DFT results

zinc-blende AlAs (F-43m), -3% biaxial strain in the (001) plane
functional: HSE06@PBE
calculated band gap: 1.8 eV
lab value: unstrained AlAs (cubic, F-43m): band gap = 2.16 eV (indirect)

cubic SrCaAlTaO$_6$ (No. 216), on the lattice of SrCaFeTaO6
functional: DFT-PBEsol
calculated smallest direct gap: 3.498 eV

cubic Ca$_2$ZrHfO$_6$ (No. 225), on the lattice of Sr2ZrHfO6
functional: DFT (r2SCAN)
mean distance to the nearest neighbour: 2.228 Å
mean distance from the Ca site to its 12 nearest neighbours: 2.919 Å

cubic MgNiS$_2$ (No. 227)
functional: PET-OMat-S (machine-learned potential)
bulk modulus: 81 GPa

monoclinic ordered PdGe$_{0.5}$Si$_{0.5}$ (No. 8)
functional: PET-OMat-S (machine-learned potential)
bulk modulus: 132 GPa

monoclinic In$_3$AlB$_2$P$_6$ (No. 8)
functional: DFT-PBE
mean distance from the In site to its 4 nearest neighbours: 2.497 Å

Na$_2$H$_6$SnSe$_6$, atomically thin sheet
functional: DFT-PBEsol
mean electron mass: 0.60 electron masses

SiGe (C2/c), at 1 GPa
functional: GFN1-xTB (tight binding)
calculated band gap: 0.3 eV
lab value: Si0.5Ge0.5 (alloy, amorphous): optical gap = 1.43 eV (film, hydrogenated a-Si,Ge:H, about 50 at.% Ge, magnetron sputtered, Tauc plot)

rhombohedral ordered Sn$_{0.2}$Si$_{0.8}$C (No. 160), +3% biaxial strain in the (0001) plane
functional: DFT-PBE
lattice constant a: 3.290 Å
lattice constant c: 39.15 Å
density: 3.952 g/cm³
mean distance to the nearest neighbour: 1.920 Å
shortest distance from C to its first shell of neighbours: 1.858 Å
longest distance from C to its first shell of neighbours: 2.093 Å

tetragonal LaCuOS (No. 129), +1% biaxial strain in the (110) plane
functional: DFT-PBE
static permittivity: 26

rhombohedral ordered Mg$_{0.5}$Zn$_{0.5}$O (No. 166), -1% uniaxial strain along [0001]
functional: HSEsol
calculated band gap: 4.1 eV
lab value: Mg0.5Zn0.5O (alloy): band gap = 4.5 eV (film)

Sn2ZrTiO6 (P4/mmm)
functional: DFT-PBEsol
volume: 13 Å³ per atom

tetragonal ordered In$_{0.125}$Al$_{0.875}$N (No. 123), +1% biaxial strain in the (001) plane
functional: DFT-PBEsol
calculated smallest direct gap: 3.343 eV

Mn2Fe3Ni7 (Fmmm), +0.5% biaxial strain in the (001) plane
functional: DFT-PBEsol
density of states within about 0.4 eV of the Fermi level: 1.137 states/eV per atom
spin polarisation near the Fermi level: -5.95 %
largest spin moment on one atom: 2.773 μB
energy relative to the unstrained cell: 0.656 meV/atom
mean in-plane stress, positive in tension: 1.956 GPa

rhombohedral PtGe (No. 160), on the lattice of SnGe
functional: DFT-PBE
density of states within about 0.2 eV of the Fermi level: 0.597 states/eV per atom

monoclinic Li$_2$Ag$_3$In$_3$ (No. 8), +3% biaxial strain in the (001) plane
functional: DFT-PBEsol
remark: doubtful: the k-mesh, or the interpolation on it, may be too coarse
density of states within about 0.2 eV of the Fermi level: 0.322 states/eV per atom

hexagonal Gd2O3 (P-3m1), -1.5% uniaxial strain along [1-100]
functional: DFT (r2SCAN)
largest spin moment on one atom: 6.835 μB
energy relative to the unstrained cell: 0.998 meV/atom
uniaxial stress, positive in tension: -1.537 GPa

L10 NiCu (P4/mmm), +1% uniaxial strain along [110]
functional: rSCAN
calculated band gap: 0.0 eV

hcp Mg (P63/mmc)
functional: DFT (LDA)
remark: doubtful
mean Fermi velocity: 10.49 10⁵ m/s

hexagonal BN (No. 187), +1% biaxial strain in the (0001) plane
functional: r2SCAN+rVV10
energy relative to the unstrained cell: 5.836 meV/atom
mean in-plane stress, positive in tension: 10.88 GPa

tetragonal Al$_2$O$_2$Se (No. 139)
functional: SevenNet-0 (machine-learned potential)
lowest optical phonon at the zone centre (negative if imaginary): -136.5 cm⁻¹

cubic Laves phase CaPd$_2$, at 6 GPa
functional: DFT-PBE
remark: without LO-TO splitting
top optical phonon: 272 cm⁻¹

hexagonal TiN (No. 194), +1% uniaxial strain along [11-20]
functional: DFT-PBEsol
density of states within about 0.2 eV of the Fermi level: 0.558 states/eV per atom
energy relative to the unstrained cell: 1.264 meV/atom
uniaxial stress, positive in tension: 4.562 GPa

γ-TiH (No. 131)
functional: TPSS
volume: 10 Å³ per atom

tetragonal ordered In$_{0.5}$Sc$_{0.5}$N (No. 123)
functional: RPBE
remark: doubtful: the gap is so narrow that the bands may be inverted
hole mass (harmonic mean over directions): 0.552 m_e

hexagonal NaScF$_4$ (No. 174), +1% biaxial strain in the (11-20) plane
functional: rSCAN
calculated smallest direct gap: 6.595 eV

trigonal Sn$_3$SeTe$_2$ (No. 164), +2.4% biaxial strain in the (0001) plane
functional: DFT (r2SCAN)
energy relative to the unstrained cell: 7.487 meV/atom
mean in-plane stress, positive in tension: 1.607 GPa

YRe2SiC (Cmcm), +1.5% uniaxial strain along [001], other dimensions held
functional: DFT (r2SCAN)
mean distance to the nearest neighbour: 2.213 Å
shortest distance from Si to its first shell of neighbours: 2.487 Å
longest distance from Si to its first shell of neighbours: 2.505 Å

orthorhombic CoCu$_3$ (No. 25)
functional: DFT-PBEsol
remark: without LO-TO splitting
top optical phonon: 275 cm⁻¹

3C-SiC (F-43m), at 10 GPa
functional: CHGNet 0.3.0 (machine-learned potential)
volume: 10 Å³ per atom
lab value: SiC (F-43m) at ambient pressure: volume = 10.35 Å³/atom (diffraction)

GaGeSbTe4 (I-4m2)
functional: DFT-PBEsol
density: 6.448 g/cm³
mean distance to the nearest neighbour: 2.891 Å
lattice constant a: 5.900 Å
lattice constant c: 11.46 Å
mean distance from the Ga site to its 6 nearest neighbours: 2.910 Å

ScAlO3 (R3m)
functional: DFT-PBEsol
lowest optical phonon at the zone centre (negative if imaginary): 205.6 cm⁻¹
mean electronic relative permittivity: 4.096
long-wavelength refractive index (mean over directions): 2.024
birefringence (extraordinary less ordinary index): -0.112